Computed values

* TiMo in Cmmm: DFT (LDA) volume 15.0 Å³/atom
* Cu1 Zr1 in Cmcm: EAM (force field) (remark: doubtful: it relaxed to a cell whose proportions differ from the given one's by over 8%) volume 16.3 Å³/atom
* Ge2 Ni2 Pt3 Si3 in Cmmm, under an applied pressure of 4 GPa: PBE+D3(BJ) volume 14.1 Å³/atom
* Al1 Ga1 In2 N4 in I-4, -1.5% (001) biaxial strain: SevenNet-0+D3(BJ) (machine-learned potential) volume 13.0 Å³/atom
* Ge1 S2 in P42/mnm: PET-OMAD-S (machine-learned potential) volume 19.6 Å³/atom; vs lab value: Ge1 S2 (I-42d): volume 22.88 Å³/atom (diffraction)
* O9 Pb3 Ti2 Zr1 in Pm: DFT (PBEsol) volume 13.2 Å³/atom
* K2Zn6O7 in P42/mnm, -2.4% biaxial strain in the (001) plane: DFT (PBEsol) volume 12.7 Å³/atom; vs lab value: unstrained K2Zn6O7 (P42nm): volume 13.20 Å³/atom (diffraction)
* Ga2 Nb1 Ni9 in P4/mmm, -1% (001) biaxial strain: PET-OMat-S (machine-learned potential) volume 11.6 Å³/atom
* ordered Cd0.5Zn0.5O in P4/mmm: MACE-MPA-0 (machine-learned potential) volume 12.1 Å³/atom
* I1 In2 N1 in R3m: PET-OMAD-S+D3(BJ) (machine-learned potential) volume 24.0 Å³/atom
* Co6 Ge3 Si3 Zr1 in P-6m2: PET-OMat-S (machine-learned potential) volume 12.7 Å³/atom
* body-centered cubic Na, under an applied pressure of 2 GPa: EAM (force field) volume 32.9 Å³/atom; vs lab value: Na (Im-3m) at ambient pressure: volume 37.71 Å³/atom (5 K, diffraction)
* Sn2GeSi in Pmm2, -2% biaxial strain in the (001) plane: GFN1-xTB (tight binding) volume 27.2 Å³/atom
* Mo1 O9 W2 in P4/mmm: PET-OMat-S (machine-learned potential) volume 14.2 Å³/atom
* Al1 Rh4 Sb1 Zr2 in R-3m, +2% (0001) biaxial strain: DFT (r2SCAN) volume 16.8 Å³/atom
* Al1 Co1 Ru1 Ta1 in P4mm: DFT (r2SCAN) volume 13.8 Å³/atom
* γ-Si3N4, +1.2% (001) biaxial strain: PET-OMat-S+D3(BJ) (machine-learned potential) volume 8.4 Å³/atom; vs lab value: unstrained Si3N4 (P63/m): volume 10.39 Å³/atom (200 K, diffraction)
* body-centered cubic Sr: CHGNet 0.3.0 (machine-learned potential) volume 54.0 Å³/atom; vs lab value: Sr (Fm-3m): volume 56.32 Å³/atom (diffraction)
* Br1 I1 Pb1 in R3m, -1.2% (0001) biaxial strain: rev-vdW-DF2 volume 38.6 Å³/atom
* Pr2Cr21C6 in Fm-3m: DFT (PBE) volume 11.1 Å³/atom
* Ge1 Hg1 O3 in R32: DFT (PBEsol) volume 11.8 Å³/atom
* Ca1 Co6 Ge3 Si3 in P-6m2, under an applied pressure of 3 GPa: MACE-MPA-0 (machine-learned potential) volume 12.7 Å³/atom
* tetragonal Zn3P2: DFT (PBE) volume 18.9 Å³/atom; vs lab value: volume 18.59 Å³/atom (diffraction)
* rutile GeO2 in P42/mnm: rigid-ion Morse (force field) volume 9.4 Å³/atom; vs lab value: volume 9.21 Å³/atom (diffraction)
* F6 Ge1 K1 Rb1 in P3m1: DFT (PBE) volume 16.4 Å³/atom
* L12 TiAl3: DFT (LDA) volume 14.8 Å³/atom
* Al2 Ba1 O6 Sn1 in R32, under an applied pressure of 5 GPa: rigid-ion Morse (force field) volume 10.7 Å³/atom
* ordered Zr0.5Ti0.5Si2 in F222, uniaxial strain ∥ [010]: -0.8%: DFT (PBE) volume 15.4 Å³/atom
* CdZnSeS in Pmm2, -2% biaxial strain in the (001) plane: PBE+D4 volume 23.5 Å³/atom
* tetragonal Nb5Ge3, -1% (001) biaxial strain: MACE-MPA-0 (machine-learned potential) volume 16.7 Å³/atom
* Ag1 F6 Ga1 K2 in Fm-3m: DFT (PBEsol) volume 15.4 Å³/atom
* Cd2 S3 Zn1 in I-4m2: Stillinger-Weber (force field) volume 23.0 Å³/atom